Crystal; Symmetry; System; Functional; Remark; Result; experiment
NbTaLi2O6; C2; -; GGA-PBEsol; -; calculated bandgap 3.76 eV; -
Zn2CdO3; Cm; -; r2SCAN+rVV10; doubtful: it includes the strain energy of another functional's geometry; E_form -1.48 eV atom⁻¹; -
Mn2LuBaO6; Cmmm; -; PBE+U; -; E_form -2.69 eV atom⁻¹; -
ZrSiO4; F-43m; -; SCAN; -; calculated bandgap 5.36 eV; ZrSiO4 (phase not stated): band gap = 6.5 eV (approximate)
WS2; P63/mmc; -; GLLB-SC; -; hole effective mass m_h* harmonically averaged over directions 0.649 m0; WS2 (single layer, P63/mmc): hole mass = 0.4 m_e (monolayer, film, 110 K, ARPES)
TiZrBa2O6; P4/mmm; initial symmetry P4/mmm; GGA-PBE; -; "unit-cell parameter a 5.830 angstrom; unit-cell edge length c 4.160 angstrom; crystal density 5.986 g/cm3; mean nearest-neighbour distance 2.206 angstrom; shortest Ti–X distance (X any atom) 1.998 angstrom"; -
In3P2As; P3m1; -; GFN1-xTB (tight binding); -; average volume per atom 27.0 Å^3/atom; -
InBi2SbS6; -; 2D slab; HSE06@PBE; doubtful; ionisation energy 6.25 eV; -
NiBr2; R-3m; +2.4% biaxial strain in the (0001) plane; PBE+D3(BJ); -; average volume per atom 23.9 Å^3/atom; unstrained NiBr2 (R-3m): volume = 24.21 Å³/atom (diffraction)
ZnH2O2; -; 2D slab; HSE06@PBE; -; calculated E_g^dir 4.296 eV; -
L12 TiPt3; Pm-3m; on the lattice of VPt3; r²SCAN; -; "elastic stiffness coefficient c44 158.2 GPa; Poisson's ratio from the Hill-averaged bulk and shear moduli 0.304; isotropic aggregate V_P 5.037 km s⁻¹; polycrystalline shear wave velocity 2.673 km s⁻¹; elastic Debye temperature θ_D 362.1 K"; -
ZrHfBaSrO6; P4/mmm; -; HSE03; -; calculated bandgap 4.59 eV; -
AlPt2Co; P3m1; at 10 GPa; GGA-PBEsol; -; net magnetization 0.30 μ_B/atom; -
Ru6AgNi; P-6m2; -; MACE-MPA-0 (machine-learned potential); -; "elastic stiffness coefficient c44 90.50 GPa; Poisson's ratio from the Hill-averaged bulk and shear moduli 0.319; isotropic aggregate V_P 5.989 km s⁻¹; polycrystalline shear wave velocity 3.088 km s⁻¹; elastic Debye temperature θ_D 429.2 K"; -
TiCs3F7; P4/mbm; biaxial ε_∥ = +1.2%, (001) plane; PET-MAD-S 1.6 (machine-learned potential); -; average volume per atom 20.4 Å^3/atom; unstrained TiCs3F7 (P4/mbm): volume = 20.60 Å³/atom (diffraction)
SnHfSe4; P-3m1; -; GLLB-SC; -; conduction-band effective mass 0.39 m0; -
Al4CuNiIr2; Cmmm; -; LDA (VWN); -; electronic density of states near the Fermi level (within about 0.2 eV) 0.309 states/eV per atom; -
cesium selenide; P6_3/mmc; at 0.5 GPa; HSE06@PBE; -; calculated bandgap 2.82 eV; -
Fe2Pb3Ge4O14; P321; -; PBE+U; -; "unit-cell parameter a 8.629 angstrom; unit-cell edge length c 4.960 angstrom"; -
MnP-type nickel monosilicide; Pnma; +2% strain applied along the [001] axis; GGA-PBEsol; -; calculated bandgap 0.00 eV; unstrained NiSi (Pnma): band gap = 0 eV (a metal, no gap)
Al3ScN4; Cm; -; GGA-PBE; -; "crystal density 3.261 g/cm3; mean nearest-neighbour distance 1.923 angstrom; unit-cell parameter a 11.65 angstrom; unit-cell parameter b 3.226 angstrom; unit-cell edge length c 5.630 angstrom; angle between the a and c axes of the conventional cell 118.9 degrees"; -
Ni3Cs2P2I2; Fmm2; biaxial ε_∥ = +1%, (100) plane; GGA-PBEsol; -; "strain energy per atom 0.370 meV per atom; mean in-plane stress σ_∥ (positive = tensile) 0.250 GPa"; -
SnSiO4; P6_3mc; -; LDA; -; calculated bandgap 2.96 eV; -
AlB3N3P; Pmm2; -; PBEsol+D3; doubtful; hole effective mass m_h* harmonically averaged over directions 0.456 m0; -
LaYO3; P3m1; at 10 GPa; HSE; -; calculated bandgap 5.57 eV; -
SiGe2N4; P2_1/m; biaxial ε_∥ = +2%, (010) plane; LDA; doubtful; hole effective mass m_h* harmonically averaged over directions 6.775 m0; -
SnCd2GeO6; R3; -; MACE-MPA-0 (machine-learned potential); -; "polycrystalline shear modulus in the Voigt-Reuss-Hill approximation 74.52 GPa; E_Hill 192.3 GPa; elastic stiffness coefficient c11 298.2 GPa; elastic stiffness coefficient c12 133.2 GPa; elastic stiffness coefficient c13 91.95 GPa; elastic stiffness coefficient c33 192.2 GPa"; -
tetragonal calcium titanate; I4/mcm; -; GGA-PBEsol; doubtful: it includes the strain energy of another functional's geometry; E_form -3.25 eV atom⁻¹; CaTiO3 (Pnma): formation enthalpy = -1661 kJ/mol (298 K, Kubaschewski's thermochemical tables)
Sc3InGaN5; R3m; -; revTPSS; -; conduction-band effective mass 0.51 m0; -
AlGaInAs3; P3m1; -; PET-OMat-S (machine-learned potential); -; incompressibility 57 GPa; -
BiSc2SbSe4Te2; -; 2D slab, in-plane ε_xx = ε_yy = +1%; r²SCAN; doubtful; conduction band minimum below the vacuum level 3.23 eV; -
α-PbSnF4; P4/nmm; -; r2SCAN+rVV10; -; conduction-band effective mass 0.65 m0; -